| Crystal | Symmetry | System | Method | Remark | Result | observed |
|---|---|---|---|---|---|---|
| hexagonal close-packed Ti | - | - | revPBE | - | frequency of the lowest Γ-point optical mode (negative values denote imaginary frequencies) 135.2 cm⁻¹ | - |
| Mg10ZnPb | P-62m, No. 189 | - | PET-OMat-S (machine-learned potential) | - | E_form -0.01 eV/atom | - |
| Fe5Co3 | Im-3m, No. 229 | under biaxial strain of +3% in the (111) plane | CHGNet 0.3.0 (machine-learned potential) | - | elastic strain energy 17.73 meV/atom; mean in-plane stress (negative in compression) 8.130 GPa | - |
| TiNbO4 | P2_1, No. 4 | - | HSE03 | - | calculated VBM–CBM gap 0.00 eV | - |
| GaBN2 | P-4m2, No. 115 | - | DFT-r2SCAN | - | cell volume per atom 8.4 Å^3/atom | - |
| Ba2TiTaO6 | P4/mmm, No. 123 | with the lattice vectors of Pb2TiTaO6 | DFT-r2SCAN | - | DOS near EF (about ±0.2 eV) 0.208 states/eV per atom | - |
| TiS2 | P-3m1, No. 164 | under biaxial strain of +2% in the (0001) plane | r2SCAN+rVV10 | without LO-TO splitting | maximum zone-center phonon frequency (no LO-TO splitting) 361 cm⁻¹ | - |
| ordered Ge1.5Si1.5N4 | Pm, No. 6 | -0.5% [100] uniaxial strain | DFT-PBE | - | first-shell Si bond distance (max.) 1.792 Å; mean transverse normal strain 0.138 % | - |
| LuY2Ni2 | Pnnm, No. 58 | - | DFT-PBE | - | maximum spin magnetic moment on a single atom 0.000 μB | - |
| RbYS2 | R-3m, No. 166 | under biaxial strain of -2% in the (11-20) plane | DFT-PBEsol | - | calculated VBM–CBM gap 2.14 eV | RbYS2 (R-3m): band gap = 4.04 eV (doped, band edge in photoluminescence excitation) |
| Ti4In2CO | P-3m1 | - | MACE-MPA-0 (machine-learned potential) | - | c44 64.64 GPa; polycrystalline Poisson's ratio ν (Hill average) 0.298; polycrystalline longitudinal elastic wave velocity vl 5.975 km/s; transverse wave speed cT in a polycrystalline solid 3.208 km/s; θD^el 433.1 K | - |
| LaYO3 | P3m1 | +4.5% biaxial strain in the (10-10) plane | DFT-r2SCAN | - | average electron effective mass 1.00 m_0 | - |
| BN | P-6m2, No. 187 | under biaxial strain of +4.5% in the (0001) plane | GW (G0W0@PBE) | - | calculated minimum direct energy gap 5.607 eV | BN (hexagonal (h-BN), P63/mmc): smallest direct gap = 6.4 eV (film, 300 K, photocurrent spectroscopy) |
| ordered Ge0.5Sn0.5O2 | P-4m2, No. 115 | - | WC | - | E_form -1.47 eV/atom | - |
| hexagonal diamond Si | - | under biaxial strain of -2.25% in the (0001) plane | revPBE | - | frequency of the lowest Γ-point optical mode (negative values denote imaginary frequencies) 105.8 cm⁻¹ | - |
| ThPdSn | F-43m, No. 216 | with the lattice vectors of ThNiSn | DFT-r2SCAN | - | mean distance to the closest neighbouring atom 2.841 Å; average distance from the Pd site to its 8 nearest neighbors 2.841 Å | - |
| V2HfMoS8 | Cmmm, No. 65 | - | DFT-PBE | - | DOS near EF (about ±0.4 eV) 0.644 states/eV per atom; degree of spin polarisation around EF 16.78 %; maximum spin magnetic moment on a single atom 0.896 μB | - |
| maricite NaMnPO4 | Pnma, No. 62 | - | DFT-r2SCAN | not the ground state | cell volume per atom 11.8 Å^3/atom | volume = 11.46 Å³/atom (diffraction) |
| Fe4Co3Pt | Cmmm, No. 65 | +2% [010] uniaxial strain, lateral dimensions fixed | DFT-PBEsol | - | DOS near EF (about ±0.2 eV) 0.884 states/eV per atom; degree of spin polarisation around EF -60.02 %; maximum spin magnetic moment on a single atom 2.747 μB; elastic strain energy 4.569 meV/atom; applied uniaxial stress (σ > 0 for tension) 6.062 GPa | - |
| NiTa2 | Fm-3m, No. 225 | +1.6% [001] uniaxial strain, lateral dimensions fixed | EAM (force field) | - | elastic strain energy 1.354 meV/atom; applied uniaxial stress (σ > 0 for tension) 1.601 GPa | - |
| NaMoS3 | Pm-3m, No. 221 | - | DFT-PBE | - | cell volume per atom 21.3 Å^3/atom | - |
| Mn3Al4Si2 | C2, No. 5 | - | DFT-PBE | - | total magnetic moment per atom 0.11 μ_B/atom | - |
| Mn2PdCdSb2 | R3m | - | DFT-PBEsol | not the ground state | calculated VBM–CBM gap 0.00 eV | - |
| CuPt-ordered InP0.5As0.5 | R3m, No. 160 | +1% [0001] uniaxial strain, lateral dimensions fixed | GFN1-xTB (tight binding) | - | elastic strain energy 0.808 meV/atom; applied uniaxial stress (σ > 0 for tension) 0.944 GPa | - |
| Ti2InN MAX phase | - | external pressure of 12 GPa | DFT-PBEsol | - | cell volume per atom 13.1 Å^3/atom | - |
| Al2O3 | R-3, No. 148 | - | DFT-PBE | - | cell volume per atom 9.3 Å^3/atom | Al2O3 (R-3c): volume = 8.53 Å³/atom (diffraction) |
| AsSbSTe2 | - | 2D sheet, isotropic in-plane strain of +1% | PBE+SOC | - | calculated VBM–CBM gap 0.47 eV | - |
| GaAlP2 | Pmc21 | +2.4% uniaxial strain along [001] | DFT-PBEsol | - | cell volume per atom 20.6 Å^3/atom | - |
| brownmillerite Sr2In2O5 | Ima2, No. 46 | - | DFT-PBE | - | calculated minimum direct energy gap 0.994 eV | - |
| InAlSb2 | P-4m2 | +1% biaxial strain in the (001) plane | DFT-PBEsol | - | cell parameter a 4.526 Å; unit-cell edge length c 6.254 Å; D_calc 4.994 g/cm3; mean distance to the closest neighbouring atom 2.722 Å; d_min(Al–first shell) 2.693 Å; first-shell Al bond distance (max.) 2.693 Å | - |
| CaCl2 | - | 2D sheet | revPBE+D3(BJ) | - | E_vac − E_CBM 2.29 eV | - |
| B4N3As | Pmm2, No. 25 | with the lattice vectors of B4N3P | DFT-r2SCAN | - | calculated VBM–CBM gap 0.00 eV | - |